Computed values

Within DFT (PBEsol), a free-standing 2D crystal of orthorhombic GeS (space group #62) (3-layer-thick film) is found to have an E_vac − E_VBM of 4.92 eV. Measurements on GeS (orthorhombic (GeS-type, Pnma)) find an ionisation energy of 5.7 eV (photoemission).
A (110) thin film of Ni (thickness ≈ 9 Å) was studied in DFT (PBE), where its a equals 2.487 Å, its b equals 3.516 Å, its average nearest-neighbor distance equals 2.420 Å and its vertical distance between the top and bottom atoms equals 7.276 Å.